formula; space group; case; functional; remark; result; expt.
Fe2TlSe2; I4/mmm; -; HSE12s; -; largest spin moment on one atom 3.311 μB; -
Ba2Mn2As2O; C2/m, #12; -; MS0; -; largest spin moment on one atom 4.101 μB; -
CrClBr2; C2/m, #12; free-standing 2D crystal, 2 layers; LAK; -; largest spin moment on one atom 3.003 μB; -
diuranium trinitride (U2N3); P-3m1, #164; (0001) slab, 11.3 Å film; HSEsol; -; largest spin moment on one atom 1.348 μB; -
MnAlSi; I4mm; (110) surface, 10.6 Å film; r²SCAN; doubtful; largest spin moment on one atom 2.533 μB; -
wolframite-type nickel(II) molybdate; -; -; HLE17; not the ground state; largest spin moment on one atom 1.590 μB; NiMoO4 (C2/m): ordered moment 1.45 μB (for Ni, 1.5 K, neutron powder diffraction)
NaTi2Cl6; P-31m, #162; neutral oxygen at an interstitial site (O_{i}), 27-atom cell; r²SCAN; doubtful: two programs disagree under PBEsol; largest spin moment on one atom 1.258 μB; -
CsInVCl6; P312, #149; (11-20) slab, 9.8 Å film; HISS; "not the ground state; doubtful: the result may owe much to the strain of another method's geometry"; largest spin moment on one atom 2.581 μB; -
CoCuC8N12; Cmmm, #65; -; r²SCAN; "not the ground state; doubtful"; largest spin moment on one atom 2.477 μB; -
V2CdBr6; C2/m, #12; -; HSE06+D3(BJ); -; largest spin moment on one atom 2.686 μB; -
MnS6F2; C2/m; sheet, 1 layer; LDA; not the ground state; largest spin moment on one atom 4.710 μB; -
GdCu4In; F-43m, #216; neutral indium vacancy (V_{In}), 24-atom cell; HSE06; doubtful; largest spin moment on one atom 6.941 μB; -
LiGdO2; Pnma; (001) surface, 7.9 Å film; PBEsol; -; largest spin moment on one atom 6.779 μB; -
RbGdTe4; P4/nbm, #125; (100) slab, 13.5 Å film; HSEsol; -; largest spin moment on one atom 7.100 μB; -
SrFe2O6; P-31m, #162; -; PBEsol+U+SOC; -; "largest spin moment on one atom 2.896 μB; largest orbital moment on one atom, in size 0.013 μB"; -
kieserite-type H2MnSeO5; -; -; LDA; not the ground state; largest spin moment on one atom 4.769 μB; -